cubic TiTaNbIr (space group F-43m), -1.5% (001) biaxial strain, out-of-plane dimension fixed by r²SCAN -> mean distance to the nearest neighbour 2.730 Å, shortest distance from Nb to its first shell of neighbours 2.730 Å, longest distance from Nb to its first shell of neighbours 2.730 Å
KTe (space group Pbam), -2.4% biaxial strain in the (001) plane, other dimensions held by PBEsol -> lowest optical phonon at the zone centre (negative if imaginary) 10.53 cm⁻¹
WZ indium(III) phosphide by GFN1-xTB (tight binding) -> energy relative to the zinc blende structure 12.64 meV/atom
InGaAlVAs4 (space group Pm), +2.4% uniaxial strain along [100] by r²SCAN -> net magnetic moment 0.2 μB/atom
TiW2C2 (space group Immm) by PBEsol -> volume 12 Å³/atom
chalcopyrite zinc germanium arsenide, pressurized to 2 GPa by HSE06 -> calculated band gap 1.2 eV; vs experiment: ZnGeAs2 (chalcopyrite, I-42d) at ambient pressure: band gap 1.15 eV (at Γ)
ferroelectric LiNbO3 (space group R3c), -1.2% uniaxial strain along [0001] by PBEsol -> energy relative to the unstrained cell 0.938 meV/atom, uniaxial stress, positive in tension -2.371 GPa
cubic MnPd2Ga (space group Fm-3m) by MACE-MPA-0 (machine-learned potential) -> formation energy -0.5 eV/atom; vs experiment: formation enthalpy -218 kJ/mol (L21)
tetragonal Sr2MgCrO6 (space group I4/m) by PBEsol (remark: without LO-TO splitting) -> highest zone-center phonon frequency 772 cm-1
tetragonal Au2AgCu (space group P4/mmm) by r²SCAN -> resistivity times mean free path, ρλ (in the basal plane) 7.861 10⁻¹⁶ Ω m², resistivity times mean free path, ρλ (along c) 11.41 10⁻¹⁶ Ω m²
tetragonal ordered MgS0.5Se0.5 (space group I-42d) by r²SCAN -> lattice constant a 5.798 Å, lattice constant c 11.57 Å, density 2.726 g/cm³, mean distance to the nearest neighbour 2.483 Å
triclinic ordered Ba0.5Ca0.5Ge2S5 (space group P1) by SevenNet-l3i5 (machine-learned potential) -> formation energy -0.7 eV/atom
trigonal ZnSnTeO6 (space group P312), fixed CdSnTeO6 cell by HSE06 -> calculated smallest direct gap 3.068 eV
chalcopyrite copper aluminium diselenide, (100)-plane biaxial strain: +1% by SevenNet-0 (machine-learned potential) -> volume 22 Å³/atom; vs experiment: unstrained CuAlSe2 (I-42d): volume 21.54 Å³/atom (diffraction)
triclinic SiGeN2O (space group P1), (001)-plane biaxial strain: +0.75% by PBEsol -> energy relative to the unstrained cell 0.958 meV/atom, mean in-plane stress, positive in tension 1.694 GPa
In2S3 (space group R-3c), -2% biaxial strain in the (11-20) plane by HSE06 -> calculated smallest direct gap 1.787 eV, energy relative to the unstrained cell 6.825 meV/atom, mean in-plane stress, positive in tension -2.519 GPa; vs experiment: unstrained In2S3 (β, I41/amd): smallest direct gap 2.03 eV (300 K, optical)